DFT results

According to PET-OMat-S+D3(BJ) (machine-learned potential), BiCuSrSe3 (space group P21/m, no. 11) has a volume of 25.6 Å³/atom.
Experiment gives PtS2 (P-3m1) a volume of 18.26 Å³/atom (diffraction). According to SCAN+rVV10, PtS2 (space group Pbca, no. 61) has a volume of 19.9 Å³/atom.
At the PET-OMat-S (machine-learned potential) level, ordered BeSnP1.5Sb0.5 (space group P1, no. 1) shows a volume of 22.0 Å³/atom.
At the DFT-PBEsol level, Sc5TiIn6 (space group Immm) shows a volume of 21.1 Å³/atom.
According to DFT (r2SCAN), Ni3CoPd2Ir2Si4 (space group Fmm2, no. 42) has a volume of 12.3 Å³/atom.
According to DFT-PBEsol, AgGa2AsSe2 (space group F222) has a volume of 23.8 Å³/atom.
According to DFT (r2SCAN), Pd2LiAu4 (space group Immm, no. 71) has a volume of 16.1 Å³/atom.
At the MACE-MPA-0 (machine-learned potential) level, ordered Ba0.5Sr0.5ZrAs2O8 (space group C2/m, no. 12) shows a volume of 16.4 Å³/atom.
According to HSE06+D3, RuTiPb2O6 (space group Pm, no. 6) has a volume of 13.7 Å³/atom.
At the DFT (r2SCAN) level, Al2CoPt2Pd4 (space group Cm, no. 8) shows a volume of 14.3 Å³/atom.
According to PET-OMat-S+D3(BJ) (machine-learned potential), Ag3Ga2AlSe6 (space group I-4) has a volume of 24.5 Å³/atom.
According to DFT (r2SCAN), cubic perovskite PbRbBr3 has a volume of 41.5 Å³/atom.
According to r²SCAN-L, ordered KTa0.5Nb0.5O3 (space group I4mm, no. 107) has a volume of 12.9 Å³/atom.
According to Stillinger-Weber (force field), ZnCd5S4TeSe (space group Pm, no. 6) has a volume of 25.8 Å³/atom.
At the PET-MAD-S 1.6 (machine-learned potential) level, Al4PbBaS8 (space group P422, no. 89) shows a volume of 24.6 Å³/atom.
At the DFT (r2SCAN) level, AgPt (space group P4/nmm, no. 129) shows a volume of 16.1 Å³/atom.